mercury sulfide in P6₃mc, hexagonal (-1.5% biaxial strain in the (10-10) plane) was studied in DFT (PBEsol), where its cell length c equals 13.39 angstrom, its crystal density equals 7.660 g/cc, its mean distance to the closest neighbouring atom equals 2.537 angstrom, its minimum first-shell coordination distance d_min of S equals 2.536 angstrom, its d_max from S to its first coordination shell equals 2.550 angstrom and its strain perpendicular to the (10-10) plane equals 1.783 %. Experiment gives unstrained HgS (cinnabar, P3121) a density of 8.09 g/cm³.
Al3AsSb2 in Imm2 (+2.4% biaxial strain in the (001) plane, other dimensions held) was studied in DFT-LDA (remark: without LO-TO splitting), where its highest phonon wavenumber at q = 0 (without LO–TO splitting) equals 326 cm-1.
Within HSE06 hybrid DFT, MoO₆V₃ in R3, rhombohedral (+2.4% biaxial strain in the (0001) plane) (remark: doubtful) is found to have a net magnetic moment μ of 0.30 Bohr magnetons per atom.
Within DFT (PBEsol), Co8Si3Ge in Pm (spins alternating (010) planes) is found to have a N(E) within ~0.4 eV of EF of 1.035 states/eV per atom and a total energy with respect to the ferromagnetically initialised solution of 4.13 meV per Co atom.
ordered PdGe₀.₅Si₀.₅ in P2₁, monoclinic was studied in PET-OMat-S (machine-learned potential), where its volume equals 15.8 Å^3/atom.
Within rSCAN, Br₅CoCs₃ in I4/mcm, tetragonal (-1% biaxial strain in the (001) plane) is found to have a largest on-site spin moment of 2.460 μB.
CrNiO₆Pr₂ in P2₁/c, monoclinic was studied in PBE+U, where its ΔEf equals -2.81 eV atom⁻¹.
Zr2Nb3C2N3 in R3m (at 6 GPa) was studied in r2SCAN meta-GGA, where its lattice parameter a equals 3.178 angstrom, its cell length c equals 38.74 angstrom, its crystal density equals 7.750 g/cc, its mean distance to the closest neighbouring atom equals 2.222 angstrom, its minimum first-shell coordination distance d_min of N equals 2.229 angstrom and its d_max from N to its first coordination shell equals 2.302 angstrom.
Within DFT-LDA, Cs2RbGe3I9 in P-3m1 is found to have a ΔEf of -1.15 eV atom⁻¹.
Within SevenNet-l3i5 (machine-learned potential), BrPbS₂Sb in C2/m, monoclinic (remark: without LO-TO splitting) is found to have a highest phonon wavenumber at q = 0 (without LO–TO splitting) of 292 cm-1.
Within SevenNet-l3i5 (machine-learned potential), ordered Sc₀.₂₅In₀.₇₅N in Cm, monoclinic is found to have a volume of 15.7 Å^3/atom.
NbGa2 in I4/mmm (at 9 GPa) was studied in DFT (PBEsol), where its volume equals 15.1 Å^3/atom.
Within SevenNet-l3i5 (machine-learned potential), barium titanate in Amm2, orthorhombic is found to have a minimum optical phonon frequency ω_min at the Γ point (imaginary modes negative) of 13.94 cm-1.
Within DFT (PBEsol), ordered Cd₀.₅Zn₀.₅Te in P3m1, trigonal is found to have a lattice parameter a of 4.422 angstrom, a cell length c of 7.324 angstrom, a crystal density of 5.797 g/cc and a mean distance to the closest neighbouring atom of 2.679 angstrom.
Within HSE06 hybrid DFT, HfGeSi2O8 in I-4m2 is found to have a computed minimum direct band gap of 2.861 eV.
Within HSE06@PBE, thallium fluoride in Fm-3m, cubic is found to have a computed Eg of 2.88 eV.
Mg3S2Se in I-4m2 was studied in DFT-LDA, where its elastic constant C33 equals 67.52 GPa, its elastic constant C44 equals 30.08 GPa, its VRH Poisson's ratio equals 0.344, its longitudinal sound speed in the polycrystalline material equals 5.645 km/s, its isotropic aggregate VS equals 2.754 km/s and its ΘD (elastic) equals 321.4 K.
Within DFT (PBEsol), NiSnTe₂ in R-3m, rhombohedral is found to have a ΔEf of -0.15 eV atom⁻¹.
Within PBE+D3(BJ), silicon disulfide in P2₁/c, monoclinic (+0.5% biaxial strain in the (100) plane) is found to have an E(ε) − E(0) of 0.223 meV/atom and a mean in-plane stress σ∥ (positive = tensile) of 0.316 GPa.
manganese sulfide in R-3m, rhombohedral (+1.6% uniaxial strain along [0001]) was studied in MACE-MPA-0 (machine-learned potential), where its volume equals 16.9 Å^3/atom. In the lab, unstrained MnS (F-43m) shows a volume of 21.95 Å³/atom (diffraction).
Within PBEsol+U, GdRu₃ in Pm-3m, cubic is found to have a computed Eg of 0.00 eV.
ordered NiSe₀.₅S₀.₅ in P-6m2, hexagonal (+5.4% shear strain between [1-100] and [0001]) was studied in DFT (PBE), where its mean distance to the closest neighbouring atom equals 2.367 angstrom, its minimum first-shell coordination distance d_min of S equals 2.327 angstrom and its d_max from S to its first coordination shell equals 2.564 angstrom.
Within r2SCAN+D3(BJ), zinc silicon nitride in P-6m2, hexagonal is found to have a ΔEf of 0.31 eV atom⁻¹.
Within EAM (force field), Ag₇Pd in Pmm2, orthorhombic is found to have a volume of 16.8 Å^3/atom.
TiFe2C in Fm-3m was studied in DFT (PBEsol), where its ΔEf equals 0.35 eV atom⁻¹.
Zn2Sn3O8 in C2/m was studied in DFT (PBEsol), where its minimum first-shell coordination distance d_min of Sn equals 2.036 angstrom and its d_max from Sn to its first coordination shell equals 2.131 angstrom.
C₅Ge₅SiSn in Pm, monoclinic was studied in DFT (PBEsol), where its minimum first-shell coordination distance d_min of C equals 1.562 angstrom and its d_max from C to its first coordination shell equals 2.097 angstrom.
Nb3Mo2N5 in C2/m (on the lattice of Nb3Cr2N5) was studied in DFT (PBE), where its computed Eg equals 0.00 eV.
Within GW (G0W0 from LDA), HfZrS4 in P-3m1 is found to have a computed minimum direct band gap of 2.461 eV.
ordered Ta₀.₅Nb₀.₅O₂ in Cmmm, orthorhombic was studied in SevenNet-0 (machine-learned potential), where its volume equals 12.1 Å^3/atom.
Within optB88-vdW, O₆ScSr₂Ta in P4/mmm, tetragonal is found to have a computed minimum direct band gap of 1.480 eV.
Cd6S3SeTe2 in P3m1 (+3% biaxial strain in the (0001) plane) was studied in DFT (PBE), where its volume equals 31.0 Å^3/atom.